Hf₄ZrN₅ (Immm), +1% (001) biaxial strain by r²SCAN -> calculated energy gap 0.00 eV
InGaAsSb (Pmm2), at a pressure of 1.5 GPa by PBE -> calculated energy gap 0.00 eV
anti-Ruddlesden–Popper Ca₄As₂O, uniaxially strained by +2% along [001], zero transverse strain by HSE06@PBE -> calculated energy gap 2.17 eV
LiCuAg₆O₄ (C2), under biaxial strain of +2% in the (010) plane, other dimensions fixed by PBE (remark: doubtful: the cells may differ in a second way, such as a distortion that only some of them made, so their differences needn't come from the stated change) -> calculated energy gap 0.00 eV
InYO₃ (P3m1) by HSE06@PBE -> calculated energy gap 3.51 eV [measured: InYO3 (P63cm): band gap = 3.8 eV (powder, diffuse reflectance edge)]
In₄PBiSb₂ (Pmm2) by revPBE -> calculated energy gap 0.00 eV
L12 triiron aluminide, moments aligned ferromagnetically by WC -> calculated energy gap 0.00 eV [measured: Fe3Al (Fm-3m): band gap = 0 eV (metallic, no gap)]
CdSnO2 (P4/nmm) by optB88-vdW -> calculated energy gap 1.08 eV
WSe2, sheet, on the lattice of WS2 by HSE06@PBE -> calculated energy gap 1.92 eV
Cd₈Se₅Te₃ (P3m1) by revPBE -> calculated energy gap 0.27 eV
MoNbTe₄ (P-6m2) by r²SCAN+rVV10 -> calculated energy gap 0.00 eV
GaAlAs₂ (P3m1) by r²SCAN -> calculated energy gap 1.44 eV
rutile SnO2 (P42/mnm), +2% uniaxial strain along [001] by PBEsol (remark: doubtful) -> calculated energy gap 0.74 eV [measured: unstrained SnO2 (rutile, P42/mnm): band gap = 3.7 eV]
sodium arsenide (P6₃/mmc) by PBE (remark: doubtful: the gap is so narrow that the bands may be crossed or inverted) -> calculated energy gap 0.09 eV
cubic perovskite RbMgF3 (Pm-3m) by rSCAN -> calculated energy gap 8.33 eV
wurtzite CdSe (P63mc), -0.8% biaxial strain in the (0001) plane by PBEsol -> calculated energy gap 0.52 eV [measured: unstrained CdSe (hexagonal, P63mc): band gap = 1.8 eV]
Bi₃AsSe₆, freestanding sheet, uniaxial Δa/a0 = +4.8%, with a the shortest lattice vector by PBE0@PBE -> calculated energy gap 1.58 eV
Ca₅CdO₆ (Cm), ε_[100] = -0.75%, uniaxial by PBEsol -> calculated energy gap 2.35 eV
Nb₂Ti₆Si₇Ge (Pmmm), at a pressure of 2 GPa by rSCAN -> calculated energy gap 0.00 eV
PdNi (Pmmn), moments aligned ferromagnetically by PBE -> calculated energy gap 0.00 eV
CsI (Fm-3m) by HSE06 -> calculated energy gap 5.02 eV [measured: CsI (Pm-3m): band gap = 6.2 eV]
Ga₃AlN₄ (Cm), uniaxially strained by +3% along [001], zero transverse strain by HSE06@PBE -> calculated energy gap 3.44 eV [measured: Ga3AlN4 (alloy, P63mc): band gap = 3.95 eV (film, 106 nm, 300 K, spectroscopic ellipsometry)]
C15 NbCr₂, +1% (111) biaxial strain by r²SCAN -> calculated energy gap 0.00 eV
yttrium chloride (P6₃/m) by WC -> calculated energy gap 3.89 eV
Pb₅STe₄ (I4/mmm), +2% (001) biaxial strain by HSE06 -> calculated energy gap 0.86 eV
BaSnZr₂O₆ (Pmm2), +0.5% (001) biaxial strain by r²SCAN+SOC -> calculated energy gap 3.12 eV
GaI₃O₉ (P6₃), at the lattice parameters of AlI₃O₉ by HSE03 -> calculated energy gap 4.11 eV [measured: unstrained GaI3O9 (P63): band gap = 3.94 eV (powder, optical measurement)]
NaNO2 (Imm2), -3.6% biaxial strain in the (100) plane by GW (G0W0@PBE) -> calculated energy gap 6.51 eV [measured: unstrained NaNO2 (Imm2): optical gap = 3.14 eV (293 K)]
bismuth tantalate (Cmmm) by r²SCAN -> calculated energy gap 2.18 eV [measured: BiTaO4 (phase not stated): band gap = 2.7 eV]
Sn₂GeC (I2₁2₁2₁), +2.4% (001) biaxial strain by PBEsol -> calculated energy gap 0.00 eV
SnZrO₃ (R3m) by HSE06 -> calculated energy gap 3.69 eV
Li2AgCl3 (Immm), +1.6% biaxial strain in the (100) plane by HSE06 -> calculated energy gap 4.19 eV